First-principles data

formula & space group & case & observed & method & remark & result \\
\hline
Cd2Br3Cl & R-3m & - & - & HSE06 hybrid DFT & - & calculated direct band gap 4.09 eV \\
SnMoO$_{5}$ (tin molybdenum oxide) & P$\bar{1}$ & (100) slab & - & G0W0@r²SCAN, with the vacuum from r²SCAN & - & E$_{vac}$ − E$_{VBM}$ at the G0W0 level 9.10 eV; electron affinity from one-shot GW 5.23 eV \\
CsIr$_{2}$As$_{2}$ (cesium iridium arsenide) & I4/mmm & (001) slab & - & r2SCAN meta-GGA & - & E$_{surf}$ 0.3 J/m2 \\
Rh-Ga-Sn compound Rh$_{2}$GaSn$_{2}$ & P$\bar{3}$m1 & - & - & r2SCAN meta-GGA & - & heat of formation -0.5 eV/atom \\
Mn2B & I4/mcm & (101) surface & - & DFT (PBE) & - & electron work function 4.0 eV \\
CsCl-type LaIn & Pm-3m & (100) surface & - & r2SCAN meta-GGA & - & E$_{surf}$ 1.1 J/m2 \\
HF with formic acid, 250 °C, 3000 Pa & - & - & - & B3LYP-D3(BJ) & the pressure is the additive's, beside 1,000 Pa of HF & saddle-point energy with the helper on the nitride surface -0.34 eV; energy of the helper-assisted saddle point on oxide 0.23 eV \\
Li2PtSn & F-43m & - & - & r2SCAN meta-GGA & - & calculated VBM–CBM gap 0.0 eV \\
KCl3 & Pnnm & - & - & DD-r²SCANH & - & calculated VBM–CBM gap 5.5 eV \\
CsHf3H4Te2 & P4/mmm & - & - & r²SCAN+rVV10 & - & magnetic moment per atom 0.0 μ_B/atom \\
diamond (C), doped with 10^19.3 cm⁻³ Be, grown at 1700 °C & - & - & - & r²SCAN & - & log10 of the hole concentration in cm⁻³ 13.28; acceptor ionization energy E$_{A}$ 0.826 eV; thermodynamic supersaturation 3.39 eV \\
Li2AuGe & F-43m & - & volume 14.68 Å³/atom (diffraction) & DFT (PBE) & - & volume 15 A^3/atom \\